Simulation summary

Q: What does r²SCAN give for the (010) surface plane of Cu2SiSe3 (Cc, #9) (5.8 Å slab)?
A: The nearest-neighbor distance averaged over all atoms is 2.307 angstrom, the film thickness t from the outermost nuclear positions is 4.602 angstrom and the minimum distance between any two atoms is 2.243 angstrom.

Task: estimate the r²SCAN result for the point defect Ge(P) (site 1 of 2) in α-phosphorus(V) nitride (C2/c, #15) (1 out of 12).
Answer: calculated max. energy gap near E_F 3.856 eV and calculated HOMO-LUMO energy gap ΔE_HL 0.038 eV
Experimentally, P3N5 (amorphous) has an optical gap of 5.1 eV (film, approximate value).

Task: estimate the SevenNet-0 (machine-learned potential) result for the point defect Au(Hg) (site 2 of 2) in Hg2GeTe4 (I-4, #82) (1 out of 10).
Answer: ΔE_sub 0.03 eV

Task: estimate the optB88-vdW result for the (10-10) surface of Ca3PdIn3Ge2 (P-62m) (18.9 Å film) (remark: doubtful).
Answer: N(E) within ~0.2 eV of E_F 0.434 states/eV per atom

Q: What does PBEsol give for Lu substituting for Ca (site 2 of 3) in Ca3Gd4O9 (R3) (1 in 6)?
A: The total magnetization of the cell is 55.09 Bohr magnetons and the largest local magnetic moment (spin contribution) is 6.819 Bohr magnetons.

Task: estimate the r²SCAN result for the neutral point defect v(O) (2-fold site) in glaserite-type V2ScK3O8 (42-atom supercell, referenced to the pure elements).
Answer: ΔE_f 5.29 eV

Task: estimate the HSE06+D3(BJ) result for TiSn3S6Te2 (P3m1).
Answer: N(E) within ~0.4 eV of E_F 0.167 states/eV per atom

Q: What does HSE06 give for MgCaS2 (Pmmn, #59)?
A: The calculated VBM–CBM gap is 2.99 eV.

Task: estimate the LDA result for the neutral point defect Cd(i) in Hg2Cd3Te5 (Cm, #8) (30-atom supercell, referenced to the pure elements) (remark: doubtful: it includes the strain energy of another functional's geometry).
Answer: ΔE_f 0.46 eV

Q: What does rMS-RPBEl give for Pd substituting for Ni in La4Pt3Ni (Pmm2) (1 in 4)?
A: The N(E) within ~0.4 eV of E_F is 0.735 states/eV per atom.

Q: What does PBEsol give for the (110) surface plane of CuPdIrTi (F-43m, #216) (6.4 Å slab)?
A: The surface formation energy is 2.14 J/m².

Q: What does r²SCAN give for SrMgPtGa2 (Imm2)?
A: The heat of formation is -0.69 eV atom⁻¹.

Task: estimate the MACE-MPA-0 (machine-learned potential) result for Cr3W2V (P4/mmm, #123).
Answer: bulk elastic modulus 338 GPa

Q: What does r²SCAN give for the point defect Se(C) in rock-salt columbium carbide (Fm-3m, #225) (1 out of 16)?
A: The N(E) within ~0.4 eV of E_F is 0.319 states/eV per atom.

Task: estimate the PBEsol+DMFT result for the (110) surface plane of RhNbTaTi (F-43m, #216) (6.7 Å slab).
Answer: largest persistent d-electron local moment in the paramagnet 0.292 Bohr magnetons, largest unscreened (instantaneous) d-shell local moment 1.810 Bohr magnetons and effective mass enhancement 1.159

Q: What does r²SCAN give for the (11-20) surface of CaHgO2 (P63/mmc) (8.9 Å film)?
A: The E_vac − E_CBM is 2.26 eV.

Q: What does HSE06 give for Ti3La4O12 (R-3, #148)?
A: The calculated VBM–CBM gap is 4.63 eV.
As measured, it has a band gap of 3.95 eV (powder, diffuse reflectance onset).

Q: What does HSE06 give for Sn substituting for Pb in Rb2ThPbS4 (P2/m) (1 in 4)?
A: The ΔE_sub is 0.50 eV.

Task: estimate the r²SCAN result for the point defect Al(Ga) (14-fold site) in Ga3NbTi4 (I4/mmm, #139) (1 out of 12).
Answer: N(E) within ~0.4 eV of E_F 0.547 states/eV per atom

Task: estimate the PET-OMat-S (machine-learned potential) result for the point defect Te(Se) in La2AsSe (P4/mmm, #123) (1 out of 8).
Answer: ΔE_sub 1.01 eV

Task: estimate the GW (G0W0@HSE06) result for rock-salt SrO (Fm-3m).
Answer: calculated max. energy gap near E_F 5.296 eV and calculated HOMO-LUMO energy gap ΔE_HL 5.296 eV
In experiments on SrO (Fm-3m), the band gap is 6.0 eV.

Q: What does r²SCAN give for AuAgK4Br10 (P4mm, #99) (remark: doubtful)?
A: The directional harmonic mean hole mass ⟨1/m_h*⟩⁻¹ is 0.341 m₀.

Task: estimate the CAM-B3LYP+SOC result for PdRaO2 (Cmcm, #63).
Answer: calculated max. energy gap near E_F 5.774 eV and calculated HOMO-LUMO energy gap ΔE_HL 5.774 eV

Task: estimate the optB86b-vdW result for the point defect Lu(Ba) in ZrBaSiO5 (C2/c, #15) (1 out of 4).
Answer: total magnetization of the cell 0.998 Bohr magnetons and largest local magnetic moment (spin contribution) 0.296 Bohr magnetons